Crystal  Symmetry  Case  Theory  Result  experimental value
MgTe (magnesium telluride)  No. 216  -1% uniaxial strain along [001]  GW (G₀W₀@r2SCAN)  theoretical direct band gap 3.998 eV  unstrained MgTe (F-43m): band gap = 3.5 eV (quoted in the Experimental column of Table 1)
AuGaSe2  R-3m  on the lattice of AuAlSe2  M06-SX  theoretical direct band gap 1.593 eV  -
HfSnPtSe₆  No. 146  -1.2% biaxial strain in the (0001) plane  HSE06+D3(BJ)  theoretical direct band gap 1.908 eV; strain energy 2.628 meV/atom; direction-averaged in-plane stress σ_ip (positive for tension) -1.535 GPa  -
Cu₂GeS₂Te  No. 44  -  HSE06 hybrid DFT  theoretical direct band gap 1.290 eV; hole conductivity effective mass (directional harmonic mean) 0.310 mₑ  -